Computed values

LuHBr2 (space group P21/m) by r2SCAN+rVV10 → mean atomic volume 21.9 Å^3/atom
AgC4N3 (space group R-3c) by r2SCAN → mean atomic volume 13.5 Å^3/atom
FeGeP2 (space group Pna21) by r2SCAN → mean atomic volume 19.3 Å^3/atom
Ti3Ca2O8 (space group C2/m) by r2SCAN → mean atomic volume 12.3 Å^3/atom
CrKCl3 (space group P2/m) by r2SCAN+rVV10 → mean atomic volume 30.1 Å^3/atom
Rb3YF6 (space group P-31c) by r2SCAN → mean atomic volume 23.5 Å^3/atom [experimental value: Rb3YF6 (I4/mmm): volume 20.16 Å³/atom (diffraction)]
Mn2NiCaO6 (space group Cmmm) by r2SCAN+U → mean atomic volume 10.2 Å^3/atom
Al2Au2La (space group P4/nmm) by r2SCAN → mean atomic volume 20.8 Å^3/atom